Calculated properties

| crystal | symmetry | system | method | remark | result | measured |
|---|---|---|---|---|---|---|
| Zr2Ni12Si7 | P-3 | Ga substituting for Si (6-fold site), 1 in 14 | PBEsol | doubtful: the average over energy may be far from the value at the Fermi level itself, and can even change the other way | electronic density of states near the Fermi level (within about 0.4 eV) 0.529 states/eV per atom | - |
| A15 Mo3Sn | Pm-3n | - | SOGGA | - | electronic density of states near the Fermi level (within about 0.4 eV) 0.571 states/eV per atom | - |
| La₂MgZn | Fm3̄m | (110) surface, film thickness 13.4 Å | PBEsol | - | theoretical electronic band gap 0.00 eV | - |
| zinc blende beryllium selenide | F4̄3m | phosphorus at the beryllium position, 1 of 27 replaced | PBEsol | - | ΔE_sub 4.79 eV | - |
| AlB2-type yttrium disilicide | - | (101̄1) surface, film thickness 7.8 Å | HISS | doubtful: it includes the strain energy of another functional's geometry | surface energy σ 0.57 J/m² | - |
| AsFe₄La₂N₂P | Amm2 | - | PBEsol | doubtful: it relaxed to a cell whose proportions differ from the given one's by over 8% | net spin moment 0.01 μ_B/atom | - |
| SrCa3Pt | Pm-3m | neutral Sr vacancy, 40-atom cell | GAM | - | electronic density of states near the Fermi level (within about 0.4 eV) 0.685 states/eV per atom | - |
| Al₂As₃In | Pmn2₁ | (100) surface, film thickness 4.1 Å | HSE06 | - | surface energy σ 0.56 J/m² | - |
| Be₃Nb | R3̄m | tungsten at the niobium position (16-fold site), 1 of 12 replaced | AM05 | doubtful: the average over energy may be far from the value at the Fermi level itself, and can even change the other way | electronic density of states near the Fermi level (within about 0.4 eV) 0.314 states/eV per atom | - |
| Mo₂TaTi | P4mm | (110) surface, film thickness 11.1 Å | r2SCAN | - | work function Φ 4.58 eV | - |
| As₃Ga₄In₄Sb₅ | Pmm2 | neutral arsenic self-interstitial, relative to the pure elements, supercell of 32 atoms | PET-OMAD-S+D3(BJ) (machine-learned potential) | - | formation energy 1.64 eV | - |
| Ca2Rh | Fm-3m | (111) surface, 11.8 Å film | r²SCAN+D3(BJ)-ATM+SOC | - | theoretical electronic band gap 0.00 eV | - |
| GaNiPt | C2/m | - | r2SCAN | - | a-axis length 8.229 Å; unit cell dimension b 3.769 Å; lattice parameter c 5.265 Å; ρ 13.51 g/cm3; average nearest-neighbor distance ⟨d_NN⟩ 2.553 Å; lattice angle β of the conventional cell 103.2 deg | - |
| RuCu3Al4 | P4/mmm | - | r2SCAN | - | a-axis length 4.174 Å; lattice parameter c 5.959 Å | - |
| scheelite-type BaWO4 | I41/a | Cu substituting for W, 1 in 4 | r2SCAN | - | total magnetization of the cell 5 μ_B; maximum atom-resolved spin moment 1.108 μ_B | - |
| Al₆Au₂Ba₂Si₃ | I4mm | mercury at the aluminum position (next to 1 Al and 4 Au), 1 of 12 replaced | r2SCAN | - | electronic density of states near the Fermi level (within about 0.4 eV) 0.317 states/eV per atom | - |
| Bi2Ti2O7 | C2/m | - | optB86b-vdW | - | theoretical direct gap E_g,dir 2.745 eV | Bi2Ti2O7 (pyrochlore, Fd-3m): band gap 2.8 eV (approximate) |
| As₂BGa | P3m1 | selenium at the arsenic position (site 3 of 6), 1 of 24 replaced | LAK | doubtful: the moment doesn't fit the electron count, so bands are partly filled on this k-mesh | total magnetization of the cell 0.777 μ_B; maximum atom-resolved spin moment 0.079 μ_B | - |
| AlBGaN₃ | P2₁ | neutral aluminum vacancy, supercell of 36 atoms | MS1 | - | total magnetization of the cell 3 μ_B; maximum atom-resolved spin moment 0.526 μ_B | - |
| MgNb₂S₄ | Pnnm | - | HISS | - | theoretical electronic band gap 1.07 eV | - |
| Al₂Ca₃Tl₄ | C2/m | - | r2SCAN | - | a-axis length 11.56 Å; unit cell dimension b 4.852 Å; lattice parameter c 9.302 Å; ρ 6.939 g/cm3; average nearest-neighbor distance ⟨d_NN⟩ 2.925 Å; lattice angle β of the conventional cell 114.6 deg | - |
| Co₃TaTi₂ | P4/mmm | magnesium at the titanium position, 1 of 8 replaced | PBEsol | - | a-axis length 2.862 Å; lattice parameter c 9.447 Å; mean dopant-site bond length (CN = 8) 2.548 Å; ΔV/V (per-atom volumes) -0.034 % | - |
| WMo5Ir4Pt2 | Pmm2 | neutral Pt-on-Mo antisite (site 3 of 5), 48-atom cell | HSE06 | - | electronic density of states near the Fermi level (within about 0.4 eV) 0.443 states/eV per atom | - |
| Ca₂GeIr₂Si | P4mm | neutral silicon vacancy, relative to the pure elements, supercell of 24 atoms | r2SCAN | - | formation energy 3.35 eV | - |
| NbNi₃ | R3̄m | (0001) surface, film thickness 6.4 Å | HSE06 | - | theoretical electronic band gap 0.00 eV | - |
| AlLa₂Pd₃Si₄ | P4̄m2 | neutral silicon vacancy (site 1 of 3), supercell of 40 atoms | r²SCAN+SOC | - | electronic density of states near the Fermi level (within about 0.4 eV) 0.358 states/eV per atom | - |
| NbSi₆Ti₅ | Immm | - | HSE06 | - | electronic density of states near the Fermi level (within about 0.4 eV) 0.418 states/eV per atom | - |
| Ba₂O₆ScTa | Amm2 | neutral tantalum self-interstitial, supercell of 30 atoms | r²SCAN+rVV10 | - | theoretical widest gap in the density of states around E_F 2.330 eV; theoretical occupied-unoccupied gap 0.000 eV | undoped Ba2O6ScTa (Fm-3m): band gap 4.66 eV (powder, diffuse reflectance) |
| SSeSn | C2/m | nanosheet, 1L | rVV10 | - | conduction band minimum below the vacuum level 5.58 eV | - |
| GaNTi₆ | - | (112̄0)-oriented film, ca. 12 Å thick, in the ordered crystal's own setting, outermost Ti sites occupied by Hf | optB88-vdW | - | electronic density of states near the Fermi level (within about 0.2 eV) 1.184 states/eV per atom | - |
| Ag₂HgSe₃SiTe | Cm | antimony at the selenium position (site 2 of 2), 1 of 12 replaced | PBEsol | - | ΔE_sub 1.14 eV | - |
| Na2NiVF7 | Imma | neutral V vacancy, 44-atom cell, from the pure elements | HSE06 | not the ground state; doubtful: two programs disagree under PBEsol | formation energy 10.87 eV | - |